Simulation summary

At the DFT-r2SCAN level, Mo2S3 (space group P21/m) (+1.5% uniaxial strain along [010]) shows a volume of 16.8 Å³/atom. When unstrained Mo2S3 (P21/m) is measured, the volume is 16.48 Å³/atom (diffraction).
According to DFT (LDA), cubic silver tantalate has a volume of 12.1 Å³/atom. As measured, AgTaO3 (R3c) has a volume of 12.10 Å³/atom (diffraction).
At the BEEF-vdW level, calcium mercury germanide (CaHgGe) (space group P6$_{3}$/mmc, #194) shows a volume of 25.9 Å³/atom.
According to MACE-MPA-0 (machine-learned potential), Ti$_{4}$N$_{2}$O$_{5}$ (space group I4cm, #108) has a volume of 10.0 Å³/atom.
According to DFT-HSE06, yttrium iridium boride (Y$_{2}$Ir$_{6}$B) (space group Fm$\bar{3}$m, #225) (under biaxial strain of -1% in the (001) plane) has a volume of 14.9 Å³/atom.
According to DFT (LDA), indium scandium nitride (InScN$_{2}$) (space group P$\bar{3}$m1, #164) has a volume of 13.6 Å³/atom.
According to DFT-r2SCAN, TaMo6 (space group Fmmm) has a volume of 15.9 Å³/atom.
At the DFT-HSE06 level, the Pt-Cu compound Pt$_{2}$Cu (space group Fd$\bar{3}$m, #227) shows a volume of 16.2 Å³/atom.